DFT results

Compound & Space group & Case & Method & Remark & Result & measured \\
\hline
Cu$_4$SiCO$_6$ & C2, monoclinic & 2 GPa & RPBE & - & volume 15 Å³/atom & - \\
CsTlCl$_3$ & Fm-3m, cubic & +1% uniaxial strain parallel to [110] & r²SCAN & doubtful & electron effective mass 0.31 m_e & - \\
V3Mn3Sn2 & Pm & +2% uniaxial strain along [010] & DFT-LDA & - & calculated band gap 0.0 eV & - \\
ordered W$_{0.25}$Mo$_{0.75}$S$_2$ & Pmm2, orthorhombic & sheared by +5.4% between the [100] and [010] axes & DFT-LDA & - & calculated band gap 0.7 eV & - \\
Re$_2$Cr & P-3m1, trigonal & -2.4% equibiaxial strain in (10-10) & DFT-LDA & - & density of states within about 0.2 eV of the Fermi level 1.106 states/eV per atom; energy relative to the unstrained cell 29.00 meV/atom; mean in-plane stress, positive in tension -14.82 GPa & - \\
RuAg & P-6m2, hexagonal & - & GGA-PBE & - & formation energy 0.6 eV/atom & - \\
ordered AlSb$_{0.75}$P$_{0.25}$ & P-43m, cubic & +3% uniaxial strain parallel to [111] & GGA-PBEsol & without LO-TO splitting & highest zone-center phonon 358 cm-1 & - \\
MnCl$_2$ & C2/m, monoclinic & +2.4% equibiaxial strain in (001) & rev-vdW-DF2 & - & lattice constant a 6.457 Å; lattice constant b 3.736 Å; lattice constant c 6.087 Å; density 3.043 g/cm³; mean distance to the nearest neighbour 2.542 Å; shortest distance from Cl to its first shell of neighbours 2.542 Å & unstrained MnCl2 (scacchite, R-3m): density 2.988 g/cm³ (298 K, X-ray diffraction) \\
ordered CdS0.25Se0.25Te0.5 & Pm, #6 & (001) in-plane biaxial strain of -1.2% & PET-OMAD-S (machine-learned potential) & - & volume 30 Å³/atom & - \\
WMoS$_2$Se$_2$ & Pm, monoclinic & - & r²SCAN+D3(BJ) & - & hole mass (harmonic mean over directions) 0.777 m_e & - \\
Ba$_3$SrNb$_2$O$_9$ & P-3m1, trigonal & -1% uniaxial strain parallel to [0001] & GGA-PBEsol & - & lattice constant a 5.930 Å; lattice constant c 7.583 Å; density 5.964 g/cm³; mean distance to the nearest neighbour 2.164 Å; shortest distance from Sr to its first shell of neighbours 2.371 Å; longest distance from Sr to its first shell of neighbours 2.371 Å & - \\
Sr$_3$V$_2$O$_8$ & R-3m, rhombohedral & +2.4% uniaxial strain parallel to [0001] & HSE & - & calculated smallest direct gap 5.397 eV & unstrained Sr3V2O8 (rhombohedral, R-3m): optical gap 3.85 eV (fundamental absorption boundary, optical absorption) \\
Cu$_2$ZnGeSe$_4$ & I-4, tetragonal & -4.5% biaxial strain parallel to (100), zero out-of-plane strain & PBE+D3 & - & calculated band gap 0.4 eV & unstrained Cu2ZnGeSe4 (I-4): band gap 1.38 eV (powder, diffuse reflectance) \\
ordered Hf$_{0.5}$Ti$_{0.5}$O$_2$ & I-4m2, tetragonal & -0.8% equibiaxial strain in (001) & GGA-PBEsol & - & lattice constant a 3.854 Å; lattice constant c 10.15 Å; density 6.396 g/cm³; mean distance to the nearest neighbour 1.975 Å; shortest distance from Hf to its first shell of neighbours 2.008 Å; longest distance from Hf to its first shell of neighbours 2.152 Å & unstrained Hf0.5Ti0.5O2 (Pbcn): density 7.21 g/cm³ \\
Ca$_3$Mn$_2$O$_7$ & Cmcm, orthorhombic & - & MACE-MPA-0 (machine-learned potential) & - & volume 12 Å³/atom & volume 11.21 Å³/atom (diffraction) \\
NaBiZr$_2$O$_6$ & Amm2, orthorhombic & - & MACE-MPA-0 (machine-learned potential) & - & lowest optical phonon at the zone centre (negative if imaginary) -59.42 cm⁻¹ & - \\